Computed values

layered perovskite Li2SrTa2O7 [#139] by DD-RSH-CAM -> theoretical largest energy gap near the Fermi level 4.902 eV, theoretical HOMO-LUMO energy gap ΔEHL 4.902 eV; vs expt.: band gap = 3.9 eV (powder, diffuse reflectance)
tetragonal CdIn2Se4 [#121] by HISS -> theoretical largest energy gap near the Fermi level 2.058 eV, theoretical HOMO-LUMO energy gap ΔEHL 2.058 eV; vs expt.: CdIn2Se4 (α): band gap = 1.61 eV (83 K, indirect, unpolarized, photoconductivity)
HfSiC2 [P3m1] by HSE -> theoretical largest energy gap near the Fermi level 1.423 eV, theoretical HOMO-LUMO energy gap ΔEHL 1.423 eV
monoclinic ordered In0.6Ga0.4As [#5] by r2SCAN-L -> theoretical largest energy gap near the Fermi level 0.207 eV, theoretical HOMO-LUMO energy gap ΔEHL 0.207 eV
orthorhombic Ga2MnWO8 [#65], Hg atom occupying a Ga lattice site, sublattice concentration 1/8 by r2SCAN+rVV10 (remark: doubtful) -> theoretical largest energy gap near the Fermi level 0.457 eV, theoretical HOMO-LUMO energy gap ΔEHL 0.457 eV
monoclinic ordered Cd0.5Zn0.5S0.5Se0.5 [#6], neutral antisite Se on the S sublattice (site 2 of 4), 32-site supercell by r2SCAN+D3(BJ)-ATM -> theoretical largest energy gap near the Fermi level 1.375 eV, theoretical HOMO-LUMO energy gap ΔEHL 1.375 eV; vs expt.: Cd0.5Zn0.5S0.5Se0.5 (wurtzite, P63mc): band gap = 2.45 eV (film, 300 K, optical transmission)
Cd5Hg2Se7 [P1] by HSE -> theoretical largest energy gap near the Fermi level 0.973 eV, theoretical HOMO-LUMO energy gap ΔEHL 0.973 eV
ScBr3, two-dimensional crystal by HSE -> theoretical largest energy gap near the Fermi level 4.510 eV, theoretical HOMO-LUMO energy gap ΔEHL 4.510 eV
orthorhombic AgBi3O4Br2 [#38] by TASK -> theoretical largest energy gap near the Fermi level 2.894 eV, theoretical HOMO-LUMO energy gap ΔEHL 2.894 eV
monoclinic ordered ZnS0.75Se0.25 [#8], Br atom occupying a S lattice site (site 1 of 6), sublattice concentration 1/12 by GGA-PBEsol -> theoretical largest energy gap near the Fermi level 1.476 eV, theoretical HOMO-LUMO energy gap ΔEHL 0.000 eV
tetragonal LaVO4 [#141] by HSE03 -> theoretical largest energy gap near the Fermi level 4.325 eV, theoretical HOMO-LUMO energy gap ΔEHL 4.325 eV; vs expt.: LaVO4 (monoclinic monazite, P21/c): band gap = 3.4 eV (powder, 300 K, diffuse reflectance)
orthorhombic ordered Cd0.25Hg0.25Zn0.5Se [#25], Li atom occupying a Hg lattice site, sublattice concentration 1/4 by HSE -> theoretical largest energy gap near the Fermi level 1.565 eV, theoretical HOMO-LUMO energy gap ΔEHL 0.000 eV
tetragonal RaSr2F6 [#139] by r2SCAN50 -> theoretical largest energy gap near the Fermi level 11.46 eV, theoretical HOMO-LUMO energy gap ΔEHL 11.46 eV
WZ InP by vdW-DF2 -> theoretical largest energy gap near the Fermi level 0.448 eV, theoretical HOMO-LUMO energy gap ΔEHL 0.448 eV; vs expt.: InP (P63mc): band gap = 1.42 eV (nanostructure, 300 K, photoluminescence)
trigonal ordered Rb1.5Na0.5WO4 [#164] by LC-ωPBE -> theoretical largest energy gap near the Fermi level 11.92 eV, theoretical HOMO-LUMO energy gap ΔEHL 11.92 eV
B3 MgSe, Te atom occupying a Se lattice site, sublattice concentration 1/27 by GGA-PBEsol -> theoretical largest energy gap near the Fermi level 2.343 eV, theoretical HOMO-LUMO energy gap ΔEHL 2.343 eV; vs expt.: undoped MgSe (zinc blende, F-43m): band gap = 4.05 eV (300 K)
monoclinic MgHg2Te3 [#8], Se atom occupying a Te lattice site (next to 2 Hg and 2 Mg), sublattice concentration 1/18 by GW (G0W0@r2SCAN) -> theoretical largest energy gap near the Fermi level 0.994 eV, theoretical HOMO-LUMO energy gap ΔEHL 0.994 eV
MgI2 [P3m1], Te substituting for I (site 3 of 6), 1 in 24 by rVV10 (remark: doubtful: the moment doesn't fit the electron count, so bands are partly filled on this k-mesh) -> theoretical largest energy gap near the Fermi level 2.572 eV, theoretical HOMO-LUMO energy gap ΔEHL 0.000 eV
B1 AlN, Au atom occupying an Al lattice site, sublattice concentration 1/16 by HSE -> theoretical largest energy gap near the Fermi level 2.478 eV, theoretical HOMO-LUMO energy gap ΔEHL 1.597 eV, cell spin magnetic moment 2 Bohr magnetons, highest spin moment of any atom 0.824 Bohr magnetons; vs expt.: undoped AlN (P63mc): band gap = 6.28 eV
tetragonal KBC4N4 [#88] by HSE -> theoretical largest energy gap near the Fermi level 7.850 eV, theoretical HOMO-LUMO energy gap ΔEHL 7.850 eV
α-SnF2 by HSE -> theoretical largest energy gap near the Fermi level 4.087 eV, theoretical HOMO-LUMO energy gap ΔEHL 4.087 eV
orthorhombic MgP2 [#64], Sb atom occupying a P lattice site (3-fold site), sublattice concentration 1/48 by HSE -> theoretical largest energy gap near the Fermi level 1.254 eV, theoretical HOMO-LUMO energy gap ΔEHL 1.254 eV
rhombohedral GeSb2Te4 [#160], Y atom occupying a Sb lattice site (site 1 of 2), sublattice concentration 1/8 by B1WC -> theoretical largest energy gap near the Fermi level 0.685 eV, theoretical HOMO-LUMO energy gap ΔEHL 0.685 eV
TlMnAlF6 [P312], O substituting for F, 1 in 18 by HISS -> theoretical largest energy gap near the Fermi level 4.343 eV, theoretical HOMO-LUMO energy gap ΔEHL 4.343 eV, cell spin magnetic moment 14 Bohr magnetons, highest spin moment of any atom 4.483 Bohr magnetons